Calculated properties

Q: What does LDA give for ordered Sb2S1.5Se1.5 (space group Pmn2_1, No. 31)?
A: The hole mass (harmonic mean over directions) is 0.877 m_e.

Task: estimate the r²SCAN result for rhombohedral GaLaO3 (space group R-3c, No. 167) (remark: doubtful).
Answer: hole mass (harmonic mean over directions) 1.301 m_e

Task: estimate the GGA-PBEsol result for BaCaHfSnO6 (space group I-4, No. 82) (remark: doubtful).
Answer: hole mass (harmonic mean over directions) 1.531 m_e

Q: What does GGA-PBEsol give for Na3LiC2O6 (space group Cm, No. 8) (remark: doubtful)?
A: The hole mass (harmonic mean over directions) is 2.904 m_e.

Q: What does GGA-PBEsol give for CaCdSn2O6 (space group R3, No. 146)?
A: The hole mass (harmonic mean over directions) is 2.103 m_e and the energy of mixing from CaSnO3 and CdSnO3 in the R-3 structure is -5.830 meV/atom.

Task: estimate the GLLB-SC result for a 2D slab of ordered SnS1.5Se0.5 (space group Cm, No. 8) (1-layer).
Answer: hole mass (harmonic mean over directions) 0.516 m_e

Task: estimate the PBE+D3(BJ) result for a 2D slab of ordered InSe0.75S0.25 (space group Pm, No. 6) (2 layers thick).
Answer: hole mass (harmonic mean over directions) 1.837 m_e

Q: What does GGA-PBE give for In4AlGa3O12 (space group R3, No. 146)?
A: The hole mass (harmonic mean over directions) is 3.033 m_e, the shear modulus (Hill average) is 72.78 GPa, the Young's modulus (Hill average) is 189.6 GPa, the highest zone-centre vibration of the computed cell is 624.9 cm⁻¹, the Poisson's ratio (Hill average) is 0.303 and the longitudinal speed of sound in a polycrystal is 6.264 km/s.

Q: What does rSCAN give for a sheet of WMoTe4 (space group Pmma) (1 layer)?
A: The hole mass (harmonic mean over directions) is 0.530 m_e.

Q: What does vdW-DF2 give for TiSi3O8 (space group Immm, No. 71)?
A: The hole mass (harmonic mean over directions) is 1.499 m_e.

Task: estimate the GGA-PBE result for zincblende indium(III) phosphide.
Answer: hole mass (harmonic mean over directions) 0.094 m_e and highest zone-centre vibration of the computed cell 305.7 cm⁻¹
When it is measured, the hole mass is 0.56 m_e (300 K).

Task: estimate the r²SCAN result for HfZr5Si2O16 (space group I-4m2, No. 119) (remark: doubtful).
Answer: hole mass (harmonic mean over directions) 3.025 m_e

Task: estimate the mBJ result for SnGeSi2O8 (space group Pm, No. 6).
Answer: hole mass (harmonic mean over directions) 1.721 m_e

Task: estimate the PBE+D3(BJ) result for ordered Bi2S1.5Te1.5 (space group Cm, No. 8).
Answer: hole mass (harmonic mean over directions) 0.314 m_e

Task: estimate the revPBE result for Ga4AlP5 (space group R3m).
Answer: hole mass (harmonic mean over directions) 0.248 m_e

Q: What does GGA-PBEsol give for Ge2HfSiN4O2 (space group P1, No. 1)?
A: The hole mass (harmonic mean over directions) is 4.308 m_e.

Q: What does GGA-PBE give for InGa2Al3P6 (space group Cm, No. 8)?
A: The hole mass (harmonic mean over directions) is 0.290 m_e.

Q: What does GGA-PBEsol give for CdZnSn2O6 (space group R3) (remark: doubtful)?
A: The hole mass (harmonic mean over directions) is 2.726 m_e.

Task: estimate the GGA-PBE result for ZnSiN2 (zinc silicon nitride) (space group P3m1, No. 156).
Answer: hole mass (harmonic mean over directions) 0.589 m_e, shear modulus (Hill average) 91.50 GPa, Young's modulus (Hill average) 232.4 GPa, elastic constant C11 300.9 GPa and elastic constant C12 114.5 GPa

Task: estimate the r²SCAN result for HfSnSi2O8 (space group Fmm2, No. 42) (remark: doubtful).
Answer: hole mass (harmonic mean over directions) 2.401 m_e

Task: estimate the r²SCAN+D3(BJ) result for Bi4S4I3Cl (space group Pm).
Answer: hole mass (harmonic mean over directions) 0.886 m_e and energy of mixing from BiSCl and BiSI in the Pnma structure 8.308 meV/atom

Q: What does GGA-PBEsol give for ScAlO3 (scandium orthoaluminate) (space group R3c, No. 161)?
A: The hole mass (harmonic mean over directions) is 1.062 m_e, the shear modulus (Hill average) is 103.3 GPa, the Young's modulus (Hill average) is 262.2 GPa, the elastic constant C11 is 383.5 GPa, the elastic constant C12 is 178.1 GPa and the elastic constant C13 is 99.44 GPa.
Measurements on ScAlO3 (perovskite, Pnma) find a shear modulus of 140 GPa (isotropic aggregate).

Task: estimate the GGA-PBEsol result for Sc4Ga3AlN8 (space group Cm, No. 8).
Answer: hole mass (harmonic mean over directions) 0.597 m_e

Task: estimate the r²SCAN+rVV10 result for 3R-molybdenum(IV) sulfide (space group R3m, No. 160).
Answer: hole mass (harmonic mean over directions) 0.643 m_e
In experiments on MoS2 (2H, P63/mmc), the hole mass is 0.8 m_e (in the basal plane, 20 K, ARPES).

Task: estimate the GGA-PBE result for Rb2HfI2Cl4 (space group I4/mmm, No. 139).
Answer: hole mass (harmonic mean over directions) 1.536 m_e

Task: estimate the GGA-PBEsol result for PbMg5TeSSe4 (space group Cm).
Answer: hole mass (harmonic mean over directions) 0.953 m_e

Q: What does r²SCAN give for Pb4S2SeTe (space group R3m) (remark: doubtful)?
A: The hole mass (harmonic mean over directions) is 0.155 m_e.

Q: What does PW91 give for Na2Zn3Te4 (space group P-43m, No. 215)?
A: The hole mass (harmonic mean over directions) is 0.257 m_e.

Task: estimate the GGA-PBE result for Sr2OsH6 (space group Fm-3m) (remark: doubtful).
Answer: hole mass (harmonic mean over directions) 5.120 m_e

Task: estimate the LDA result for Li4C2PN3 (space group Amm2, No. 38) (remark: doubtful).
Answer: hole mass (harmonic mean over directions) 0.631 m_e

Task: estimate the GGA-PBEsol result for Sc4AlGaN6 (space group Cmmm, No. 65) (remark: doubtful: the gap is so narrow that the bands may be inverted).
Answer: hole mass (harmonic mean over directions) 0.337 m_e

Task: estimate the SCAN result for CsKB6H6 (space group F-43m) (remark: doubtful).
Answer: hole mass (harmonic mean over directions) 4.445 m_e